We ran rev-vdW-DF2 on CH2C(CH2)N on Al-terminated θ-CuAl2(001) (remark: the surface itself rearranges) and found that its minimum adsorbate–surface C–Al distance is 2.05 Å, its minimum adsorbate–surface N–Al distance is 1.88 Å, its maximum C-H bond length within the adsorbate is 1.10 Å, its maximum C-C bond length within the adsorbate is 1.47 Å and its internal C-N bond length of the adsorbate is 1.34 Å. We ran DFT (r2SCAN) on an isolated Ca atom dissolved interstitially in a-C:H (H atomic fraction 36%) (charge state +1, averaged over the lowest-energy site in each cell) (remark: the glass is a bond-switching model; charge or spin leaves the guest in some cells) and found that its Bader partial charge of calcium is 1.46 e and its net spin moment is 1 μB. When the reaction Ru(CH2CHCHCH2)(CO)3(g) + 1/3 (CH3)3CNH2(g) → Ru(s) + CH2CHCHCH2(g) + 5/6 CH3CCH(g) + 3/2 CO2(g) + 1/3 HCN(g) is calculated with r²SCAN+rVV10//rev-vdW-DF2 (remark: this method missed its lab check, putting depositions too far uphill), the reaction energy without zero-point or thermal corrections is 1.94 eV, the Gibbs free energy of reaction at 200 °C and 1 bar partial pressure of each gas is 0.19 eV, the Gibbs free energy of reaction at 300 °C and 1 bar partial pressure of each gas is -0.15 eV and the Gibbs free energy of reaction at 400 °C and 1 bar partial pressure of each gas is -0.48 eV. We ran TASK on oxygen vacancy near the a-HfO2/a-InGaZn4O7 interface (z = 1.8 Å into a-HfO2 (z = 0 at interface 2), bonding neighbors: 3 Hf) (remark: one site in one model; shallow levels aren't counted; the defect moves or rebonds away from this site; a lower structure may be missing) and found that its stable charge q between the valence and conduction band edges of a-InGaZn4O7 is 2 e. When As on Al's site in α-Al2O3 (R-3c) (charge +1, spin 1/2, about C3 symmetry, nucleus: As with 6 O at 1.93 to 2.00 Å, part of the defect and with the most spin) is calculated with PBEsol on HSE06 geometries (remark: this charge is never the stable one), the C_Q(⁷⁵As) is 6.63 MHz and the site spin magnetisation (Voronoi-cell integration) is 0.276 electrons. We ran ωB97M-V//r²SCAN+rVV10 on the reaction Zn(SCH3)* + F* → Zn vacancy + ZnF(SCH3)(g) at a top Zn atom (originally bonded to 4 F and 1 O) on fluorinated wz-ZnO(10-10), 11.9 F nm⁻² (1.34 nm² surface cell) (remark: not checked against measurements; the surface is metastable, as it has a lower form) and found that its ΔE_des of the etch product is 3.02 eV. We ran PBE0-D3(BJ)//ωB97X-D3(BJ) on the gas-phase dissociation InMe2(CF3) → InMe(CF3) + CH3 (remark: not checked against measurements) and found that its bond dissociation energy D_0 is 2.61 eV. When tricarbonyl(trimethylenemethane)ruthenium adsorbed on (101)-oriented α-cristobalite SiO2 capped with 4.9 Cl atoms per nm² of surface (1.63 nm² supercell) is calculated with transition-state theory on ωB97M-V//r²SCAN+rVV10 (remark: not checked against measurements), the log10 of the rate coefficient for molecular desorption in s⁻¹ at 150 °C is 12.1. When an O atom (bonded to 4 In; 2.64 Å from the defect) at an O vacancy holding one H (charge +1; as H on metal; the missing O was bonded to 3 In and 1 Ga; nearest metals In at 2.0 Å, In at 2.2 Å, In at 2.3 Å, Ga at 2.9 Å and In at 3.7 Å) in amorphous In-Ga-O with In:Ga = 3:1 is calculated with LAK on r²SCAN geometries (remark: such values missed their lab check; a learned potential made the glass), the ¹⁷O quadrupole coupling C_Q (eQV_zz/h) is -2.46 MHz. We ran r²SCAN on r²SCAN+rVV10 geometries on a free-standing (100) slab of monoclinic (P21/c) ZrO2 with 6 cation layers (O → NH substitution, 2 per 28 Å² on each side) (remark: not checked against measurements) and found that its surface energy (mean of both faces, relative to the crystal and free NH3 and H2O at 0 K) is 2.80 J m⁻², its E_rel w.r.t. bulk monoclinic P21/c, NH3(g) and H2O(g) at 0 K is 805.5 meV per cation and its reaction energy relative to the bare film per O replaced by NH, with NH3 consumed and H2O released (negative if favorable) is 0.921 eV. We ran rev-vdW-DF2 on SiCl2F2(ads) → SiClF2(ads) + Cl(ads) on Ni-terminated δ-Ni2Si(100) (axes b < a < c) (remark: not checked against measurements) and found that its reaction energy for separately adsorbed reactants and products is -1.13 eV. When (110) cleavage of niobium (Nb) (Im-3m) (fracture between adjacent planes of atoms initially 2.34 Å apart) is calculated with DFT (r2SCAN), the decohesion energy without relaxation at a separation of 1.4 Å beyond the equilibrium interplanar spacing is 2.783 J m⁻², the decohesion energy without relaxation at a separation of 1.9 Å beyond the equilibrium interplanar spacing is 3.544 J m⁻², the decohesion energy without relaxation at a separation of 2.6 Å beyond the equilibrium interplanar spacing is 4.121 J m⁻², the decohesion energy without relaxation at a separation of 3.6 Å beyond the equilibrium interplanar spacing is 4.427 J m⁻² and the decohesion energy for complete rigid separation is 4.533 J m⁻². We ran r²SCAN+rVV10 on HfO2 (polar orthorhombic Pca2₁) doped with Pb on 3.12% of the cation sublattice and charge-balanced by vacancies on 1.56% of O sites (fully relaxed, one Hf31PbO63 SQS, uniform switching through the tetragonal P4_2/nmc structure) (remark: the tetragonal structure is no minimum here, so the path may pass by others) and found that its average displacement of the anions with respect to the cations is 0.528 Å and its anion effective charge Z_eff averaged over its displacement is -1.97 e. When a Hf atom (in Cl3Hf; bonded to 3 Cl, and to 2 O of the surface) of the adsorbed product of the step O-H* + HfCl4 → O-HfCl3* + HCl on hydroxylated (111) surface of bixbyite-type Y2O3 with a bridging OH coverage of 3.1 nm⁻² (adsorbed at an areal density of 0.52/nm²) is calculated with HSE06 ΔSCF on r²SCAN+rVV10 geometries (remark: not checked against measurements; the product may have lower forms; less sure for a transition metal in a compound), the E_B(Hf 4f7/2) − E_B(Hf 4f7/2 of Hf bonded to 4 Cl in gas-phase HfCl4) is -3.94 eV. When a free-standing 0.62 nm thick (111) film of NiSi2 (Fm-3m) (6 atomic layers, both faces Si-terminated and cut 0.78 Å above the next Ni layer, with 8 N atoms/nm² adsorbed in an ordered layer on the top face) is calculated with RPBE on rescaled r²SCAN geometries (remark: not checked against measurements), the E_ads per N atom (vs. ½ N2, negative = exothermic, ZPE excluded) is 1.53 eV. When the reaction SiH3CH3(g) → SiH2CH3* + H* (dissociative adsorption) at two neighbouring atoms of a step's edge (bare Si and bare Si) on otherwise H-terminated 4H-SiC(000-1) with bilayer steps (2.62 nm² surface cell) is calculated with transition-state theory on HSE06-D3(BJ)//r²SCAN+rVV10 (remark: r2SCAN+rVV10 missed its lab check on barriers; a barrierless path may exist; a spin crossing wasn't calculated; a structure isn't fully relaxed; its electronic state is in doubt), the log10 of the reaction rate per free site in s⁻¹ from the gas at 1 Torr and 1100 °C is 3.6, the log10 of the reaction rate per free site in s⁻¹ from the gas at 1 Torr and 1350 °C is 3.6 and the log10 of the reaction rate per free site in s⁻¹ from the gas at 1 Torr and 1600 °C is 3.5. We ran DFT (r2SCAN) on ZrCu5 (F-43m) and found that its cell length a is 6.823 Å. In the lab, ZrCu5 (F-43m) shows a = 6.87 Å. We ran harmonic transition-state theory on RPBE//rev-vdW-DF2 on the reaction Rh(CH3C(O)CHC(CH2)O)(CO)2* → Rh(CO)2* + CH3C(O)CHC(CH2)O* on Si-terminated MnP-type RhSi(011) (axes b < a < c) (remark: only an estimate, as no saddle converged) and found that its log10(k_f/s⁻¹) at 200 °C is 12.3, its log10(k_f/s⁻¹) at 300 °C is 12.3, its log10(k_f/s⁻¹) at 400 °C is 12.4 and its log10 of the reverse rate coefficient in s⁻¹ per surface site at 300 °C, for unit coverages of the reacting species is 5.3. We ran ωB97M-V//r²SCAN+rVV10 with a CCSD(T) cluster correction on the reaction AsH3(g) → AsH2* + H* (dissociative adsorption; AsH2 goes to the Si atom and H to the Ge atom) at the two atoms of one dimer (bare Si and bare Ge) on otherwise hydrogen-covered silicon (001)-(2×1) surface (2.36 nm² surface cell) (remark: r2SCAN+rVV10 missed its lab check on barriers) and found that its ΔE‡ (from the adsorbed state) is 0.71 eV, its relative energy of the transition state (zero = separated reactants) is -0.18 eV and its ΔE‡_rev is 2.15 eV. We ran G0W0@r²SCAN + r²SCAN relaxation energies on Pt on Al's site in wurtzite AlN (P63mc) (remark: spin-orbit coupling matters here, and is left out; less sure for a partly filled d or f shell; an unsure finite-size correction; the host's gap may be too narrow; not converged with the cell's size; not checked against measurements) and found that its transition level ε(-3/-2) measured from the VBM is 4.63 eV. We ran scalar-relativistic r²SCAN on the sodium–cobalt neutral-atom pair in isolation (most stable electronic state found, E = 0 for the dissociated atoms) (remark: not checked against measurements) and found that its energy relative to the separated atoms at R = 0.15 Å is 10116.4 eV, its energy relative to the separated atoms at R = 0.2 Å is 5753.6 eV, its energy relative to the separated atoms at R = 0.25 Å is 3626.5 eV, its energy relative to the separated atoms at R = 0.3 Å is 2449.9 eV, its energy relative to the separated atoms at R = 0.35 Å is 1649.4 eV and its energy relative to the separated atoms at R = 0.4 Å is 1133.0 eV. When the titanium interstitial (Ti_i) in cubic indium oxide is calculated with DFT (r2SCAN) (remark: the spin is unsure; a lower state may be missing), the unpaired electron count at charge +4 is 0.0 and the unpaired electron count at charge +3 is 1. We ran HSE06 on r²SCAN geometries on an O atom (bonded to 2 Ga and 1 Zn; 3.67 Å from the defect) at interstitial H (charge +1; as a hydroxyl; nearest metals Ga at 2.4 Å, Zn at 2.5 Å, Ga at 2.7 Å, Ga at 2.8 Å and Zn at 2.8 Å) in amorphous Ga-Zn-O with Ga:Zn = 2:1 (remark: such values missed their lab check; a learned potential made the glass; the sign means little, as η is near 1) and found that its ¹⁷O quadrupole coupling C_Q (eQV_zz/h) is 5.59 MHz. When dissociative electron capture by gaseous OAc to form the CO2⁻ anion and neutral CH3 (parent molecule: the neutral radical of the acetato ligand) is calculated with CCSD(T)//ωB97X-D3(BJ) (remark: not checked against measurements), the minimum energy thermochemically required for the reaction at 0 K is -0.13 eV. We ran DFT (r2SCAN) on an O atom (bonded to 2 In and 1 Ga; 2.89 Å from the defect) at an O vacancy (charge +2; the missing O was bonded to 3 In and 1 Ga; nearest metals Ga at 2.2 Å, In at 2.3 Å, In at 2.4 Å, In at 2.5 Å and Zn at 3.2 Å) in amorphous In-Ga-Zn oxide (In:Ga:Zn = 3:1:2) (remark: not checked against measurements; a learned potential made the glass; without the cell's charged background, about 0.2 eV higher per unit of positive charge; with the core hole its sign may differ) and found that its initial-state O 1s core-level shift (CLS) from the mean O binding energy in the defect-free film is 0.46 eV and its initial-state chemical shift of the O 1s XPS binding energy from the same atom's defect-free value is 0.35 eV. When the cyclo[CH2CH2CH2CH2CH2CH2] ring on Si-terminated MoSi2(112) (tetragonal phase) is calculated with r²SCAN+rVV10//rev-vdW-DF2 (remark: the same calculation in rev-vdW-DF2 missed its lab check), the E_ad (negative = bound) is -0.46 eV and the ΔE_form (ref. CH4(g) and H2(g)) is 3.88 eV. When the HfCl2(NSi2H6) + Cl⁻ channel of DEA to gaseous HfCl3(NSi2H6) is calculated with PBE0-D3(BJ)//ωB97X-D3(BJ) (remark: not checked against measurements), the minimum energy thermochemically required for the reaction at 0 K is 1.71 eV. We ran DD-r²SCAN on the complex formed by the hydrogen interstitial and the oxygen interstitial (H_i–O_i) in diamond cubic silicon (spin-polarized, total moment 0 μB at charge state +1 and 1 μB at charge state 0) (remark: one charge is never the lowest (negative U); from an extrapolated curve; such barriers missed their lab check, and real ones can be far lower) and found that its classical barrier to electron trapping by the defect in charge state +1, from configuration-coordinate curves is 0.32 eV and its classical hole-capture energy barrier from the crossing of the configuration-coordinate curves, initial charge 0 is 0.97 eV. When gaseous GaMe(OAc) (name: (acetato)(methyl)gallium) is calculated with ωB97M-V//ωB97X-D3(BJ), the weight of Ga-centered 4p orbitals in the vertical-ionization hole orbital is 34 %, the weight of Ga-centered 4s orbitals in the vertical-ionization hole orbital is 30 %, the weight of C-centered 2p orbitals in the vertical-ionization hole orbital is 17 %, the weight of O-centered 2p orbitals in the vertical-ionization hole orbital is 7 %, the fraction of the orbital vacated by vertical ionization not spanned by the occupied free-atom shells is 7 % and the root-mean-square radius of the orbital emptied on vertical ionisation is 1.8 Å. When polar orthorhombic HfO2 (space group Pca2_1) with 6.25% of the cations replaced by Mg and 12.5% by Ta (zero external stress, one Hf26Ta4Mg2O64 SQS supercell, one domain, index 1 for the long axis and 3 for the polar axis, pointing along P relative to fluorite) is calculated with r²SCAN+rVV10 (remark: not checked against measurements), the elastic stiffness constant C11 is 371 GPa, the elastic stiffness constant C22 is 401 GPa, the elastic stiffness constant C33 is 393 GPa, the elastic stiffness constant C23 is 126 GPa, the elastic stiffness constant C13 is 102 GPa and the elastic stiffness constant C12 is 141 GPa. We ran B2GP-PLYP-D3(BJ)//ωB97X-D3(BJ) on the gas-phase DEA pathway from InH2(NiPr2) to the fragment anion NiPr2⁻ and its neutral counterpart InH2 (remark: not checked against measurements) and found that its minimum energy thermochemically required for the reaction at 0 K is 2.04 eV. When the removal of one surface atom as H2O(g) on initially bare amorphous InGaZnO4, after adsorbing 12.0 HF per nm² (1.16 nm² cell) is calculated with HSE06//r²SCAN+rVV10 (remark: not checked against measurements; a rebuilt layer, which a real surface needn't reach; an upper bound; one patch of a glass that a learned potential made), the ΔE_removal at the most favorable site found, with any ligands drawn from the surface is 0.85 eV.